First-principles data

When La5S8I15 (P1) is calculated with r²SCAN, the volume is 41.0 Å³ per atom. When Ba2FeSbO6 (P3m1) is calculated with r²SCAN, the volume is 13.9 Å³ per atom. When Tl3GaF6 (P-31c) is calculated with GGA-PBE, the volume is 21.4 Å³ per atom. When LiCuMnSe2 (P2/m) is calculated with r²SCAN, the volume is 18.7 Å³ per atom. We ran r2SCAN+rVV10 on KOH (Cmc21) and found that its volume is 13.2 Å³ per atom. In experiments on KOH (P21/c), the volume is 14.04 Å³/atom (diffraction). We ran r2SCAN+U on K2Mn3V8O17 (C2) and found that its volume is 12.3 Å³ per atom. We ran r²SCAN on SrAg4Si2 (Cmmm) and found that its volume is 19.4 Å³ per atom. We ran r²SCAN on AlBO3 (P2_1/c) and found that its volume is 9.3 Å³ per atom. Experiment gives AlBO3 (R-3c) a volume of 7.91 Å³/atom (diffraction). When FeGeSb2 (I-42d) is calculated with r²SCAN, the volume is 28.1 Å³ per atom. We ran r²SCAN on Heusler Co2HfSn (Fm-3m) and found that its volume is 15.1 Å³ per atom. In the lab, Co2HfSn (Fm-3m) shows a volume of 15.03 Å³/atom (diffraction). When CaGeSe2 (R-3m) is calculated with r²SCAN, the volume is 24.6 Å³ per atom. We ran r2SCAN+rVV10 on Hf3Se2S4 (C2/m) and found that its volume is 23.4 Å³ per atom. We ran r²SCAN on Sc2AgAl3 (P-6m2) and found that its volume is 18.5 Å³ per atom. We ran r²SCAN on La3W2N7 (Fmm2) and found that its volume is 14.0 Å³ per atom. When CaHgO2 (R-3m) is calculated with HSE06, the volume is 17.5 Å³ per atom. When Fe4Co2NiIr (P4mm) is calculated with r²SCAN, the volume is 12.0 Å³ per atom. When CaSc3SbTe4 (P2_1/m) is calculated with r²SCAN, the volume is 30.5 Å³ per atom. We ran HSE06+D3 on CdAsO2Cl (P1) and found that its volume is 17.6 Å³ per atom. We ran r²SCAN on Ag2CuPtO4 (P2/m) and found that its volume is 13.1 Å³ per atom. When NaLuHgF6 (P-1) is calculated with PBE0, the volume is 12.3 Å³ per atom. When Ba2LuO3Cl (P4/nmm) is calculated with r²SCAN, the volume is 19.9 Å³ per atom. When Hg7Si16O32Cl14 (P-1) is calculated with r2SCAN+rVV10, the volume is 18.5 Å³ per atom. We ran r2SCAN+rVV10 on ReOCl3 (C2/m) and found that its volume is 21.4 Å³ per atom. We ran r2SCAN+rVV10 on Sc2GeF8 (Cmm2) and found that its volume is 16.0 Å³ per atom.